monoclinic GaTe in C2/m by Boltzmann equation in r2SCAN+rVV10 → r2SCAN BTE coherent share of κ_lat at 300 K 0.89 %, max-to-min anisotropy ratio of the phonon thermal conductivity at 300 K from r²SCAN BTE calculations 8.83, smallest principal value of the lattice thermal conductivity tensor at 300 K from the Boltzmann transport equation with r²SCAN 1.16 W/(m·K), average relative linewidth ⟨Γ/ω⟩ at 300 K from the r2SCAN phonon Boltzmann equation 0.82 %, average κ_lat (r2SCAN+vdW, 300 K) 5.38 W/(m·K); vs measured: thermal conductivity 8 W/(m K) (single crystal, 300 K, laser flash)
K2Zn6O7 in P42/mnm by HSE06 → electron complexity factor (HSE06) 1, HSE06 conduction-band effective mass in the light-mass direction 0.29 m0, largest principal electron effective mass (HSE06) 0.33 m0, min[E_CB2(k) − E_CB1(k)] for k near the CBM (HSE06) 1.55 eV, assured Nv*K* for electrons (HSE06) 0.96, assured electron density-of-states effective mass (HSE06) 0.31 m0
MgZn2S3 in Cmc21 by r2SCAN, for one domain at 0 K → magnitude of d33 along [001] 4.5 pC/N
Heusler Co2FeGe in Fm-3m by r2SCAN → maximum local magnetic moment 3.12 μB, magnetization 1.51 T, energy change from FM to the most stable non-FM ordering 179 meV per magnetic atom; vs measured: saturation moment per atom 1.43 μB (L2_1)
Zr8ON2 in C2/m by r2SCAN → r2SCAN square-wire resistivity ρ (w = 8 nm, T = 300 K) 75.5 μΩ-cm
xenotime-type ScAsO4 by r2SCAN+rVV10 → compression modulus 168 GPa
ordered Mg0.25Cd0.75Se in P-43m by r2SCAN → lattice thermal conductivity along the a axis at 300 K from the Boltzmann transport equation with r2SCAN 5.31 W/(m·K), r2SCAN lattice thermal conductivity κL in the b direction at 300 K from the phonon Boltzmann equation 5.31 W/(m·K), phonon thermal conductivity along the c axis at 300 K from r2SCAN Boltzmann transport calculations 5.31 W/(m·K), phonon mean free path at 50% cumulative lattice thermal conductivity at 300 K (BTE, r2SCAN) 122.1 nm, mean κ_lat at 300 K with no phonon–isotope scattering (r2SCAN phonon BTE) 5.40 W/(m·K), 4-phonon to total scattering rate ratio for heat-carrying modes (phonon BTE, r2SCAN, 300 K) 24.0 %
Os2Ge3 in Pbcn by r2SCAN → volumetric mass density 12.90 g/cc, signed distance to the hull of all other phases (positive above) -4 meV/atom, E_coh per atom 5.63 eV per atom; vs measured: density 12.82 g/cm³ (orthorhombic Ru2Ge3 type, X-ray density)
Bi3Se2S in P-3m1, (0001) slab by r2SCAN+rVV10 → work function φ 5.13 eV
Zn2WO4 in C2/c by r2SCAN+U → G 45 GPa, Young's modulus E 117 GPa
CaHf(BO3)2 in R-3 by r2SCAN → G 62 GPa, Young's modulus E 159 GPa
Er2CuGe4O12 in P-1 by HSE06 (remark: 4f levels left out) → calculated direct band gap 4.50 eV, calculated band-gap energy (incl. SOC) 4.43 eV
RbZnAuS2 in Cccm, temperature: 300, mass of: Rb, mass: 55.0 by Boltzmann equation in r2SCAN, with Rb's mass set to 55 → share of κ_lat due to interband phonon tunnelling at 300 K (r2SCAN, Boltzmann equation, mass substitution on one element) 12.37 %, relative weight of four-phonon processes in the scattering of heat-conducting phonons at 300 K after changing the mass of one atomic species (r2SCAN Boltzmann transport) 21.2 %, mean free path Λ50 at which the normalized cumulative κ_lat reaches 0.5 (r²SCAN BTE, one element's mass modified, T = 300 K) 5.9 nm, κL along a at 300 K (BTE, r2SCAN, one element's mass modified) 1.12 W/(m·K), b-axis lattice thermal conductivity at 300 K (BTE, r2SCAN) with the atomic mass of one element changed 0.38 W/(m·K), r²SCAN Boltzmann transport lattice thermal conductivity κ_lat along c at 300 K with an artificial mass for one element 1.18 W/(m·K)
Ca2ZnO3 in Cmc21, temperature: 300, mass of: Zn, mass: 200.0 by Boltzmann equation in r2SCAN, with Zn's mass set to 200 → share of κ_lat due to interband phonon tunnelling at 300 K (r2SCAN, Boltzmann equation, mass substitution on one element) 3.70 %, relative weight of four-phonon processes in the scattering of heat-conducting phonons at 300 K after changing the mass of one atomic species (r2SCAN Boltzmann transport) 5.3 %, mean free path Λ50 at which the normalized cumulative κ_lat reaches 0.5 (r²SCAN BTE, one element's mass modified, T = 300 K) 66.3 nm, κL along a at 300 K (BTE, r2SCAN, one element's mass modified) 5.93 W/(m·K), b-axis lattice thermal conductivity at 300 K (BTE, r2SCAN) with the atomic mass of one element changed 6.10 W/(m·K), r²SCAN Boltzmann transport lattice thermal conductivity κ_lat along c at 300 K with an artificial mass for one element 12.66 W/(m·K)
Ga2Al2Sb2O9 in Pbam by r2SCAN+U → volumetric mass density 5.20 g/cc, signed distance to the hull of all other phases (positive above) 21 meV/atom
ordered Hf1.5Ti0.5InC in P3m1 by phonons alone in PBEsol, at 300 K, with spin-orbit coupling → resistivity due to phonon scattering at 300 K, calculated with spin-orbit interaction 12.57 μΩ-cm, electron mean free path at 300 K including spin-orbit coupling 16.5 nm
Ag2HgGeSeS3 in Pmn21 by r2SCAN → volumetric mass density 5.78 g/cc, signed distance to the hull of all other phases (positive above) 11 meV/atom, E_coh per atom 2.96 eV per atom
Zn2BeO3 in Cmc21, temperature: 600, bands: hse06, carriers: electrons, doping: 19 by AMSET without the carriers' screening of phonons (r2SCAN's bands fitted to HSE06's, with spin-orbit coupling) → AMSET thermopower at n = 10¹⁹ cm⁻³ and T = 600 K -221 μV K⁻¹, AMSET power factor at 600 K and optimal electron doping 2.2 μW/(cm K²), AMSET power factor at 600 K and optimal electron doping along the most favourable axis 2.2 μW/(cm K²), AMSET n-type PF_best/PF_worst at 600 K and the optimal doping for the best axis 1.1, peak dimensionless figure of merit for electron carriers at 600 K with an assumed phonon thermal conductivity κph 0.11
Sc2MoO6 in P321, gap: own, wavelength: 589, thickness: 500 by r2SCAN → calculated absorption onset offset E_onset − Eg 0.13 eV, calculated Kane energy parameter of the lowest vertical band-to-band transition 0.17 eV, n at 589 nm 2.44, optical anisotropy Δn (589 nm) 0.033
ZrCu4Ag in F-43m, (1 1 0) slab by PBEsol → work function φ 4.55 eV
Zn2Sn3O8 in P4332 by r2SCAN → effective hole mass mh* along the direction of largest mass 5.66 m0, energy separation to the next band at the valence band maximum 0.02 eV, minimum energy spacing between the highest and second-highest valence bands near the band edge 0.00 eV, energy separation between the VBM and the opposite-spin valence band edge 0.00 eV
Cr2F5 in C2/c by Boltzmann equation in r2SCAN → r2SCAN BTE coherent share of κ_lat at 300 K 14.41 %, average relative linewidth ⟨Γ/ω⟩ at 300 K from the r2SCAN phonon Boltzmann equation 3.25 %
Hf3GaC2 in P63/mmc by r2SCAN → plasma energy ħω_p (r2SCAN) 3.90 eV, r2SCAN square-wire resistivity ρ (w = 8 nm, T = 300 K) 29.2 μΩ-cm, electron-phonon resistivity at 77 K in the Ziman approximation 3.88 μΩ-cm, r2SCAN Drude scattering time τ at 300 K 15.1 fs, phonon-limited (1/ρ)(dρ/dT) at T = 300 K from r2SCAN 0.371 % per K, resistivity anisotropy ρ_max/ρ_min (r2SCAN) 5.42
Mo3Sb7 in Im-3m, (1 0 0) slab by r2SCAN → surface formation energy 0.89 J m-2